First-principles data

Formula  Symmetry  Case  Functional  Remark  Result  observed
BeHg2SSe2  Imm2, No. 44  -  PBEsol  -  compression modulus 62 GPa  -
MnFe4Pt2Ni  P2/m, No. 10  P2/m order  PBEsol  doubtful: it relaxed to a cell whose proportions differ from the given one's by over 8%  cell volume per atom 12.3 Å³/atom  -
C5H5FBrN  P2_1/m, No. 11  -  PET-OMat-S+D3(BJ) (machine-learned potential)  -  cell volume per atom 12.5 Å³/atom  -
Ag2MnSnS4  I-4, No. 82  -  mBEEF  -  harmonic mean of the directional hole effective masses 0.636 m0; largest on-site spin moment 4.305 μ_B  -
Cu2FeAlO4  P-3m1  +3% biaxial strain in the (10-10) plane, other dimensions held  PBEsol  doubtful  ΔE vs. the undeformed cell 25.93 meV/atom  -
TlCuTiSe3  P2_1/m, No. 11  on the lattice of TlCuTiTe3  HSE06  -  calculated band gap 1.11 eV  -
NbCo4B2  Cmmm  no spin  HSE06  -  electronic DOS in a window of about ±0.2 eV centered on the Fermi energy 0.567 states/eV per atom  -
Ag2CdSiSTe3  Cm, No. 8  Cm order with 50% unlike pairs  PBEsol  -  harmonic mean of the directional hole effective masses 0.270 m0; total energy with respect to the Cm configuration with 67% unlike-atom pairs 1.171 meV/atom  -
FePdCu2  I-4m2, No. 119  spins parallel  HSE06  -  net magnetic moment μ 0.86 μ_B/atom  -
NbMo8  I4/mmm, No. 139  +1% biaxial strain in the (001) plane, other dimensions held  r²SCAN  -  mean nearest-neighbour distance 2.733 Å; minimum first-shell distance around Mo 2.706 Å; longest Mo bond length in the first coordination shell 2.787 Å  -
Cd2Zn4SSe5  Cm, No. 8  -  Stillinger-Weber (force field)  -  compression modulus 64 GPa  -
Hf5Mn4Fe  P4/mmm, No. 123  -  PBEsol  -  lowest optical-branch frequency at the BZ center (negative for an imaginary mode) 43.11 1/cm  -
Ta5W3  R32, No. 155  -  r²SCAN  -  cell volume per atom 17.6 Å³/atom  -
Ag3BiSe4  Pmn2_1, No. 31  -  PET-OMat-S (machine-learned potential)  -  compression modulus 43 GPa  -
HfGeO4  I41/amd  -  HSE06  -  cell volume per atom 11.6 Å³/atom  HfGeO4 (I41/a): volume = 10.34 Å³/atom (diffraction)
AgCl3  R-3m, No. 166  -  GFN1-xTB (tight binding)  -  VRH shear modulus G 4.20 GPa; Young's modulus E in the Hill approximation 12.13 GPa; elastic stiffness coefficient c11 32.80 GPa; elastic stiffness coefficient c12 24.51 GPa; elastic stiffness coefficient c13 49.71 GPa  -